Calculated properties

formula; symmetry; system; functional; remark; result; measured
Cr2O6Y; P-31m, No. 162; substitutional Ni on the Cr site, 1 out of 6; r²SCAN; -; "average DOS within approximately ±0.4 eV of the Fermi level 0.379 states/eV per atom; spin polarisation of the electronic states near the Fermi level 99.98 %; total spin magnetic moment of the cell 7 μ_B; largest local magnetic moment (spin contribution) 1.538 μ_B"; -
As2CoU; P4/nmm, No. 129; -; HSE06; -; largest local magnetic moment (spin contribution) 1.581 μ_B; -
Al3Cu2Ni; P4/mmm, No. 123; -; r²SCAN+rVV10; -; average DOS within approximately ±0.4 eV of the Fermi level 0.210 states/eV per atom; -
NbS5Se3W3; P3m1, No. 156; neutral S vacancy (site 2 of 5), 36-atom simulation cell; HSE06+D3(BJ); -; average DOS within approximately ±0.4 eV of the Fermi level 0.160 states/eV per atom; -
La2RhSe; R-3m, No. 166; (11-20) surface, 8.2 Å thick layer; HSEsol+SOC; -; theoretical band gap 0.00 eV; -
Cr2F8MnZn; C2/m, No. 12; neutral F vacancy (next to 1 Cr and 1 Mn), 24-atom simulation cell; PBEsol; not the ground state; "total spin magnetic moment of the cell 25 μ_B; largest local magnetic moment (spin contribution) 4.277 μ_B"; -
F8SrY2; C2, No. 5; (001) surface, 10.3 Å thick layer; HSE12; -; ionisation energy 10.13 eV; -
LaPtSi2; C2/c, No. 15; substitutional Ni on the Si site (3-fold site), 1 out of 16; PBEsol; -; average DOS within approximately ±0.4 eV of the Fermi level 0.426 states/eV per atom; -
Cu4InMn; P63mc, No. 186; (10-10) surface, 4.2 Å thick layer; r²SCAN; -; total magnetic moment per atom 0.74 μ_B/atom; -
Co4Cu; P-6m2, No. 187; substitutional Ag on the Cu site, dopant: Ag, 25%; r²SCAN; -; "average DOS within approximately ±0.4 eV of the Fermi level 0.788 states/eV per atom; spin polarisation of the electronic states near the Fermi level -66.34 %; total spin magnetic moment of the cell 28.09 μ_B; largest local magnetic moment (spin contribution) 1.895 μ_B"; -
AlNi2V; Fm-3m, No. 225; -; HSE06; doubtful: it includes the strain energy of another functional's geometry; ΔHf -0.40 eV per atom; -
NbNiB2; Pnma; Al substituting for Ni, 12.5% Al; PBEsol; -; average DOS within approximately ±0.4 eV of the Fermi level 0.364 states/eV per atom; -
TeTi3; Pm-3n, No. 223; neutral interstitial B atom, 32-atom simulation cell; HSE06; -; average DOS within approximately ±0.4 eV of the Fermi level 0.882 states/eV per atom; -
AuY; -; slab cut parallel to the (100) plane, ~11 Å thick; BEEF-vdW; -; average DOS within approximately ±0.2 eV of the Fermi level 0.776 states/eV per atom; -
Co7Pt3; C2/m, No. 12; -; SevenNet-0 (machine-learned potential); -; bulk elastic modulus 168 GPa; -
Bi2La3Li3Sb2; I-4, No. 82; -; PBEsol; -; "crystal density 7.330 g/cm^3; mean nearest-neighbour (NN) spacing 2.844 Å; a-axis lattice constant 9.987 Å; lattice constant c 9.986 Å; average distance from Bi to its 3 nearest neighbors 2.780 Å; average distance from Sb to its 3 nearest neighbors 2.758 Å"; -
MgSc3Fe8; R3m; neutral Mg-on-Sc antisite (next to 12 Fe, 1 Mg and 3 Sc), 36-atom cell, from the pure elements; N12; doubtful: it includes the strain energy of another functional's geometry; defect formation enthalpy ΔHf 1.05 eV; -
ruthenium dioxide; P42/mnm, No. 136; -; PBEsol; -; ΔHf -1.16 eV per atom; formation enthalpy -305.1 kJ/mol (298 K, Kubaschewski thermochemical tables)
AuGaSe2; P42/m, No. 84; substitutional P on the Se site, 1 out of 16; MS0; doubtful: it includes the strain energy of another functional's geometry; substitution energy E_sub 1.69 eV; -
Mg2Rh3W; P4/mmm, No. 123; neutral interstitial O atom, 24-atom simulation cell; r²SCAN+rVV10; -; average DOS within approximately ±0.4 eV of the Fermi level 0.574 states/eV per atom; -
Ga2HfTi3; Pmc21, No. 26; (110) surface, 9.5 Å thick layer; r²SCAN; -; "mean nearest-neighbour (NN) spacing 2.621 Å; film thickness t from the outermost nuclear positions 8.325 Å; closest atom–atom distance 2.514 Å"; -
Sc10Sn3Sb3; P31m; In substituting for Sb, 1 in 9; LDA; -; average DOS within approximately ±0.4 eV of the Fermi level 0.878 states/eV per atom; -
Cu2CdGeS3Se; Cm; (010) surface, 7.8 Å film; r²SCAN+rVV10; -; surface energy σ 0.74 J m⁻²; -
C2La3Si2; I4/mmm, No. 139; -; r²SCAN+SOC; -; theoretical band gap 0.00 eV; -